Q: What does r2SCAN meta-GGA give for PdVB5P6O26 in P2?
A: The V/N is 12 Å³ per atom.

Q: What does r²SCAN+U give for orthorhombic CuCdPt<sub>2</sub>O<sub>6</sub> in Cmmm, #65?
A: The V/N is 11 Å³ per atom.

Q: What does r2SCAN meta-GGA give for tetragonal MgHf<sub>2</sub>ZrN<sub>4</sub> in P4/mmm, #123?
A: The V/N is 11 Å³ per atom.

Q: What does r2SCAN meta-GGA give for hexagonal Ti<sub>5</sub>CdB<sub>8</sub> in P-6m2, #187?
A: The V/N is 10 Å³ per atom.

Q: What does r²SCANh give for cubic LaAuPb in F-43m, #216?
A: The V/N is 29 Å³ per atom.

Q: What does r2SCAN meta-GGA give for Th2NiB10 in Pbam?
A: The V/N is 10 Å³ per atom.
In experiments on it, the volume is 10.15 Å³/atom (diffraction).

Q: What does r2SCAN meta-GGA give for NaScTi2O6 in R-3?
A: The V/N is 13 Å³ per atom.

Q: What does optB86b-vdW give for trigonal Mo<sub>2</sub>SiSe<sub>2</sub>S<sub>4</sub> in P3m1, #156?
A: The V/N is 19 Å³ per atom.

Q: What does r2SCAN meta-GGA give for PdAs2 in C2/c?
A: The V/N is 20 Å³ per atom.
Experiment gives PdAs2 (Pa-3) a volume of 17.81 Å³/atom (diffraction).

Q: What does r²SCAN+rVV10 give for orthorhombic Ge<sub>4</sub>S<sub>5</sub> in Immm, #71?
A: The V/N is 19 Å³ per atom.

Task: estimate the HSE06 hybrid DFT result for rhombohedral K<sub>8</sub>Bi<sub>3</sub>Ta<sub>5</sub>O<sub>24</sub> in R3m, #160.
Answer: V/N 13 Å³ per atom

Task: estimate the r2SCAN meta-GGA result for hexagonal MoBe<sub>4</sub>C<sub>3</sub> in P6<sub>3</sub>/mmc, #194.
Answer: V/N 8 Å³ per atom

Task: estimate the r2SCAN meta-GGA result for rhombohedral BaSn<sub>2</sub>WO<sub>6</sub> in R-3, #148.
Answer: V/N 16 Å³ per atom

Q: What does r2SCAN meta-GGA give for tetragonal Y<sub>5</sub>Ir<sub>3</sub> in P4/ncc, #130?
A: The V/N is 24 Å³ per atom.

Q: What does r2SCAN meta-GGA give for cubic HgTe in F-43m, #216?
A: The V/N is 35 Å³ per atom.
Measurements on it find a volume of 33.70 Å³/atom (diffraction).

Task: estimate the r²SCAN+rVV10 result for orthorhombic CsScP<sub>2</sub>Se<sub>6</sub> in P2<sub>1</sub>2<sub>1</sub>2<sub>1</sub>, #19.
Answer: V/N 27 Å³ per atom